MgSiO3 post-perovskite [Cmcm], (112) surface / r2SCAN meta-GGA / specific surface energy 0.8 J/m2
Mn3Ta7O20 [Cmmm] / r2SCAN meta-GGA / formation energy -2.9 eV atom⁻¹
NiFeTi₂O₆ [P1] / r2SCAN+U / magnetic moment per atom 0.0 μB per atom
CsPd4AlGe2 [P4/mmm] / r2SCAN meta-GGA / calculated band-gap energy 0.0 eV
iridium trifluoride (IrF₃) [R3̄c] / r2SCAN+rVV10 / G-modulus 30 GPa / E-modulus 80 GPa
Ca₂Pd₃O₅ [P4₂/nmc] / r2SCAN meta-GGA / G-modulus 56 GPa / E-modulus 150 GPa
La5InSe4 [I4/m], (310) surface / r2SCAN+rVV10 / work function Φ 2.9 eV
InAl4N5 [Cmc21], interstitial H / r2SCAN meta-GGA (remark: may include the filling of a band) / H–host binding energy for a single guest atom -2.49 eV
GaVO4 [C2/m] / HSE06 hybrid DFT / calculated band-gap energy 3.5 eV
MAX-phase Zr₂GaC / r2SCAN meta-GGA / B0 137 GPa
silver iron sulfide (AgFeS₂) [Pna2₁] / r2SCAN meta-GGA / average volume per atom 21 A^3/atom; vs lab value: AgFeS2 (I-42d): volume = 20.04 Å³/atom (diffraction)
AuSnO₄ [Cmmm] / r2SCAN meta-GGA / average volume per atom 12 A^3/atom
ZrVCu₄ [F4̄3m] / r2SCAN meta-GGA / average volume per atom 14 A^3/atom
Mg₂ZnO₃ [C2/m] / HSE06 hybrid DFT / calculated smallest direct band-gap energy Eg,dir 5.33 eV
ThTaN₃ [Pm3̄m] / HSE06 hybrid DFT / formation energy -1.3 eV atom⁻¹
Sr2Al2S5 [Cmcm] / HSE06 hybrid DFT / calculated band-gap energy 3.6 eV